At the PBE level, tetragonal lanthanum platinum iodide LaPtI in #129 shows a volume of 33.1 Å³/atom. According to r2SCAN+rVV10, orthorhombic ruthenium germanide Ru$_{2}$Ge in #62 has a shear modulus of 101 GPa and a Young's modulus of 269 GPa. According to r2SCAN+D4, Zr2TiSe6 in P-3m1 has a volume of 24.8 Å³/atom. At the r2SCAN+U level, monoclinic lithium vanadium oxide Li$_{5}$V$_{3}$O$_{8}$ in #10 (remark: the magnetic order is undecided) shows a largest atomic moment of 1.50 μB, a magnetisation of 0.00 T and a lead of parallel spins over the best other order of -1 meV per magnetic atom. According to r2SCAN, Co4NiZn in Amm2 has a magnetic moment of 1.31 μB/atom. According to r2SCAN, trigonal Rb$_{2}$SiF$_{6}$ in #164 has a volume of 14.9 Å³/atom. According to r2SCAN+rVV10, ZnBe3Se4 in I-42m has a volume of 18.3 Å³/atom. According to r2SCAN+U, orthorhombic vanadium oxide VO in #63 has a volume of 10.0 Å³/atom. In the lab, VO (Fm-3m) shows a volume of 8.74 Å³/atom (diffraction). At the r2SCAN linear response level, Mn4SiTe2 in P4/nmm (transition: Néel) shows a Curie-Weiss temperature by linear response of -2453 K. At the r2SCAN+U level, LiOsWO6 in P-421m shows a magnetic moment of 0.00 μB/atom. According to r2SCAN+rVV10, pyrite-type PtBi$_{2}$ in #205 has a shear modulus of 36 GPa and a Young's modulus of 97 GPa. According to r2SCAN, cubic scandium copper antimonide Sc$_{3}$Cu$_{3}$Sb$_{4}$ in #220 has a volume of 20.0 Å³/atom. At the r2SCAN+rVV10 level, hexagonal MgCO$_{3}$ in #194 shows a magnetic moment of 0.00 μB/atom. At the r2SCAN level, orthorhombic sodium nickel rhodium boride Na$_{2}$NiRh$_{3}$B$_{4}$ in #21 shows a volume of 13.4 Å³/atom. According to r2SCAN+rVV10, trigonal nickel iodide NiI$_{2}$ in #164 has a formation energy of -0.34 eV/atom. Experiment gives NiI2 (R-3m) a formation enthalpy of -22.4 kcal/mol (298 K). At the PBE level, monoclinic sodium tungsten oxide Na$_{2}$WO$_{4}$ in #15 shows a magnetic moment of 0.00 μB/atom.